We ran DFT-LDA on Ca2Rh3Sb [R-3m] and found that its volume is 18 Å3/atom. When Ti3Cu4 [I4/mmm] (+1% uniaxial strain along [001]) is calculated with EAM (force field) (remark: doubtful: it relaxed to a cell whose proportions differ from the given one's by over 8%), the volume is 14 Å3/atom. As measured, unstrained Ti3Cu4 (I4/mmm) has a volume of 13.86 Å³/atom (diffraction). We ran HSE06 hybrid DFT on MoO2 [P42/mnm] (on the lattice of VO2) and found that its lowest optical-branch frequency at the BZ center (negative for an imaginary mode) is -402.1 cm-1. We ran AM05 on C54 TiSi2 (-3.6% biaxial strain in the (001) plane) and found that its density of states N(E) averaged over approximately EF ± 0.2 eV is 0.363 states/eV per atom, its strain energy per atom is 46.49 meV per atom and its average in-plane stress (σxx + σyy)/2 (tensile > 0) is -16.48 GPa. When Cs2Ag2HfSe4 [C222] is calculated with EV93, the CBM effective mass is 0.40 m₀. When La2Al2S [R-3m] is calculated with r2SCAN meta-GGA, the intrinsic resistivity at 300 K is 60 uOhm cm. When ordered Sc0.5In0.5YN2 [Cm] is calculated with GGA-PBEsol, the bulk modulus B is 175 GPa. We ran DFT-LDA on MnAl [Pm-3m] (+1.6% biaxial strain in the (110) plane, other dimensions held) and found that its total magnetic moment per atom is 0.9 μB/atom. We ran HSE06 hybrid DFT on BaPdAlSi2 [I4mm] (remark: without LO-TO splitting) and found that its top zone-centre optical mode is 309 cm-1. When ZrAgAu [I4mm] (on the lattice of TiAgAu) is calculated with BEEF-vdW, the calculated VBM–CBM gap is 0.0 eV. We ran HSE06 hybrid DFT on ZrTaSn [P4/nmm] (remark: doubtful: it includes the strain energy of another functional's geometry) and found that its formation energy is -0.4 eV per atom. When ordered Cd0.25Hg0.75Se0.5Te0.5 [Cmm2] is calculated with r2SCAN meta-GGA, the volume is 32 Å3/atom. We ran evGW0@PBEsol on B2AsSb [P-4m2] and found that its calculated minimum direct energy gap is 1.415 eV. We ran GGA-PBEsol on Ca4MgSe5 [R-3m] and found that its bulk modulus B is 54 GPa. When CoGe2 [Cmce] (+5.4% shear strain between [001] and [100]) is calculated with r2SCAN meta-GGA, the average distance from each atom to its closest neighbor is 2.414 angstrom, the d_min(Ge–first shell) is 2.405 angstrom and the longest center-to-vertex distance in the Ge coordination polyhedron is 2.987 angstrom. We ran r2SCAN meta-GGA on La4SeS3F4 [Fmm2] and found that its volume is 20 Å3/atom.